Calculated properties

Task: estimate the PBEsol result for AlIn3NP3 (Cm, #8) (sheared by +3.6% between the [100] and [010] axes) (remark: without LO-TO splitting).
Answer: maximum zone-center phonon frequency (no LO-TO splitting) 651 cm^-1

Task: estimate the LDA result for CrB-type ScSi (Cmcm) (-3% uniaxial strain along [010]) (remark: without LO-TO splitting).
Answer: maximum zone-center phonon frequency (no LO-TO splitting) 421 cm^-1

Q: What does r²SCAN+D3(BJ) give for Ti2PtS4Se2 (C2/m, #12) (remark: without LO-TO splitting)?
A: The maximum zone-center phonon frequency (no LO-TO splitting) is 367 cm^-1.

Task: estimate the CHGNet 0.3.0 (machine-learned potential) result for TaNbPt2Pd8 (C2/m) (+4.5% uniaxial strain along [100], other dimensions held) (remark: without LO-TO splitting).
Answer: maximum zone-center phonon frequency (no LO-TO splitting) 135 cm^-1

Task: estimate the CHGNet 0.3.0+D3(BJ) (machine-learned potential) result for InGa3P3As (R3m) (-0.5% biaxial strain in the (0001) plane) (remark: without LO-TO splitting).
Answer: maximum zone-center phonon frequency (no LO-TO splitting) 244 cm^-1

Q: What does r2SCAN give for Rb2ZrClI3Br2 (Cm, #8) (ε_[001] = +2%, uniaxial) (remark: without LO-TO splitting)?
A: The maximum zone-center phonon frequency (no LO-TO splitting) is 296 cm^-1.

Q: What does PBEsol give for AlInS2 (R-3m) (remark: without LO-TO splitting)?
A: The maximum zone-center phonon frequency (no LO-TO splitting) is 392 cm^-1.

Task: estimate the r2SCAN result for BaZnAl3 (I4mm, #107) (remark: without LO-TO splitting).
Answer: maximum zone-center phonon frequency (no LO-TO splitting) 299 cm^-1

Task: estimate the PBEsol result for Mo2N (R-3m) (at 2 GPa) (remark: without LO-TO splitting).
Answer: maximum zone-center phonon frequency (no LO-TO splitting) 641 cm^-1

Task: estimate the vdW-DF3-opt2 result for Y2AsN (P4/mmm, #123) (remark: without LO-TO splitting).
Answer: maximum zone-center phonon frequency (no LO-TO splitting) 288 cm^-1

Q: What does r2SCAN give for lead zirconium oxide (PbZrO3) (R-3, #148) (remark: without LO-TO splitting)?
A: The maximum zone-center phonon frequency (no LO-TO splitting) is 654 cm^-1.

Q: What does PBEsol give for In2Ga2PSb3 (P3m1) (remark: without LO-TO splitting)?
A: The maximum zone-center phonon frequency (no LO-TO splitting) is 324 cm^-1.

Task: estimate the HSE06 result for La3YO8 (Cm, #8) (remark: without LO-TO splitting).
Answer: maximum zone-center phonon frequency (no LO-TO splitting) 965 cm^-1

Task: estimate the PBEsol result for wurtzite InSb (P63mc) (remark: without LO-TO splitting).
Answer: maximum zone-center phonon frequency (no LO-TO splitting) 175 cm^-1
Measurements on InSb (zincblende, F-43m) find a highest zone-centre phonon of 179.6 cm⁻¹ (300 K, polarized micro-Raman).

Q: What does r2SCAN give for YInSc2Ga2N6 (Cm, #8) (cell parameters taken from YInSc2Al2N6) (remark: without LO-TO splitting)?
A: The maximum zone-center phonon frequency (no LO-TO splitting) is 677 cm^-1.

Task: estimate the r2SCAN result for PdCoO2 delafossite (+1.5% axial strain along [1-100] at fixed cross-section) (remark: without LO-TO splitting).
Answer: maximum zone-center phonon frequency (no LO-TO splitting) 704 cm^-1
As measured, unstrained PdCoO2 (delafossite, R-3m) has a highest zone-centre phonon of 730 cm⁻¹ (single crystal).

Q: What does MACE-MPA-0 (machine-learned potential) give for Mn2Ge2STe3 (R3m, #160) (remark: not the ground state; without LO-TO splitting)?
A: The maximum zone-center phonon frequency (no LO-TO splitting) is 175 cm^-1.

Q: What does r2SCAN give for ordered AlP0.4As0.6 (R3m, #160) (remark: without LO-TO splitting)?
A: The maximum zone-center phonon frequency (no LO-TO splitting) is 460 cm^-1.

Task: estimate the PBEsol result for MgAg2SnSe4 (P-42m, #111) (ε_[001] = +1.5%, uniaxial) (remark: without LO-TO splitting).
Answer: maximum zone-center phonon frequency (no LO-TO splitting) 284 cm^-1

Q: What does SevenNet-0 (machine-learned potential) give for ordered Ta1.5Nb0.5W (P4/mmm, #123) (remark: without LO-TO splitting)?
A: The maximum zone-center phonon frequency (no LO-TO splitting) is 156 cm^-1.

Task: estimate the r²SCAN+D3(BJ)-ATM result for CaGaAsO (P6_3mc, #186) (cell parameters taken from CaAlAsO) (remark: without LO-TO splitting).
Answer: maximum zone-center phonon frequency (no LO-TO splitting) 656 cm^-1

Task: estimate the SevenNet-l3i5 (machine-learned potential) result for NiAg2SnTe4 (I-42m, #121) (remark: without LO-TO splitting).
Answer: maximum zone-center phonon frequency (no LO-TO splitting) 185 cm^-1

Task: estimate the MACE-MPA-0 (machine-learned potential) result for CaMgAu2Al (I-4m2, #119) (remark: without LO-TO splitting).
Answer: maximum zone-center phonon frequency (no LO-TO splitting) 282 cm^-1

Task: estimate the HSE06 result for GaAlB2P4 (Amm2) (on the lattice of GaAlB2As4) (remark: without LO-TO splitting).
Answer: maximum zone-center phonon frequency (no LO-TO splitting) 617 cm^-1